First-principles data

* NbCo4Ag (space group F-43m): hybrid DFT (HSE06) calculated band gap Eg 0.00 eV
* high-pressure clinoenstatite (MgSiO3) (space group C2/c), pressure: 2 GPa: mBJ calculated band gap Eg 6.91 eV; vs lab value: MgSiO3 (enstatite, Pbca) at ambient pressure: band gap = 8.8 eV (300 K, normal-incidence specular reflectance)
* GeO (space group I4/m): optB86b-vdW calculated band gap Eg 1.66 eV
* ScGeTe3 (space group P-31m): LDA+U calculated band gap Eg 0.24 eV
* SrPt2ZnCd (space group I-4m2), in the unit cell of SrPt2ZnIn: DFT (r2SCAN) calculated band gap Eg 0.00 eV
* ZrTiZn4 (space group Pmmm): DFT (r2SCAN) calculated band gap Eg 0.00 eV
* Ga3Al2As4Sb (space group R3m): DFT (r2SCAN) calculated band gap Eg 0.36 eV
* Co2SbAsS2 (space group P21), uniaxial [001] strain of +2%: DFT (r2SCAN) calculated band gap Eg 0.73 eV
* In2GaBP4 (space group Pmm2): DFT (PBEsol) calculated band gap Eg 0.41 eV
* Ba2GeO4 (space group I4/mmm): SOGGA11-X calculated band gap Eg 6.25 eV
* Sr2Ru (space group Fm-3m): hybrid DFT (HSE06) calculated band gap Eg 0.00 eV
* Zr2CuPdAl2 (space group C2/m): hybrid DFT (HSE06) calculated band gap Eg 0.00 eV
* Rb2NaRhI4Br2 (space group C2/m): DD-r²SCANH calculated band gap Eg 3.23 eV
* Ta8Ni3C (space group P422): OFR2 calculated band gap Eg 0.00 eV
* 2H-WS2 (space group P63/mmc): DD-PBE0 calculated band gap Eg 1.45 eV; vs lab value: band gap = 1.35 eV (2H)
* Sr2LiSi (space group Amm2): hybrid DFT (HSE06) calculated band gap Eg 0.00 eV
* Cd2HgSe3 (space group Cc), +1.5% isotropic strain within the (001) plane: hybrid DFT (HSE06) calculated band gap Eg 0.83 eV
* BaSr3SbBr5 (space group Imm2), -1.6% biaxial strain in the (010) plane: DSH calculated band gap Eg 2.83 eV
* CdHgZn2Se4 (space group P-42m), in the unit cell of CdHgZn2S4: hybrid DFT (HSE06) calculated band gap Eg 1.68 eV
* Cs2ZrCl6 (space group P-3m1), uniaxial [1-100] strain of +1.5%: DFT (PBEsol) calculated band gap Eg 3.60 eV; vs lab value: Cs2ZrCl6 (Fm-3m): optical gap = 4.77 eV (nanostructure, UV-visible absorption onset)
* chalcopyrite BeSiP2: hybrid DFT (HSE06) calculated band gap Eg 1.87 eV
* CaSnN2O8 (space group C2/m): hybrid DFT (HSE06) calculated band gap Eg 4.70 eV
* TaHfV2N4 (space group Pmm2): DFT (LDA) calculated band gap Eg 0.00 eV
* YScIn2N4 (space group P2/m), under biaxial strain of +2.4% in the (001) plane, other dimensions fixed: hybrid DFT (HSE06) calculated band gap Eg 2.41 eV
* FePd2Cu (space group P4/mmm), uniaxial [001] strain of +0.75%: HISS (remark: doubtful: it relaxed to a cell whose proportions differ from the given one's by over 8%) calculated band gap Eg 0.00 eV
* InGa4P2As3 (space group R3m), under biaxial strain of +2.4% in the (0001) plane, other dimensions fixed: r²SCANh calculated band gap Eg 1.20 eV
* W, +1% strain along the [111] axis, no transverse cell relaxation: hybrid DFT (HSE06) calculated band gap Eg 0.00 eV; vs lab value: unstrained W (Im-3m): band gap = 0 eV (a metal, no gap)
* Bi2O2Se (space group I4/mmm), uniaxial [100] strain of -0.5%: hybrid DFT (HSE06) calculated band gap Eg 1.07 eV
* Sc3ZnAl2 (space group P4/mmm): hybrid DFT (HSE06) calculated band gap Eg 0.00 eV
* Sn3Se4Te2 (space group P-3m1): PBEsol+SOC calculated band gap Eg 0.00 eV
* BaZnIn3 (space group I4mm): DFT (PBEsol) calculated band gap Eg 0.00 eV
* Sn2CSi5 (space group Cmm2): HSE03 calculated band gap Eg 0.00 eV